Computed values

| compound | symmetry | case | functional | magnetic moment per atom [μ_B/atom] | experiment |
|---|---|---|---|---|---|
| D022 GaMn3 | - | - | PBEsol | 0.40 | saturation moment per atom 0.1 μB (D0_22) |
| CoNiSn | P3m1 | - | PBE | 0.23 | - |
| CrMo3N4 | C2/m | 5 GPa | PBEsol | 0.00 | - |
| Ba2IrO6Sr | Fm-3m | - | PW91 | 0.29 | - |
| CaO6PbRu2 | I-42m | - | PBE | 0.34 | - |
| AlMnRuTa | F-43m | - | PBE | 0.24 | - |
| GdPt3 | Pm-3m | - | r2SCAN | 1.76 | - |
| FePd | Pm-3m | constrained to the CoFe lattice | PBEsol | 1.47 | unstrained FePd (alloy, Fm-3m): saturation moment per atom 1.685 μB (magnetic induction) |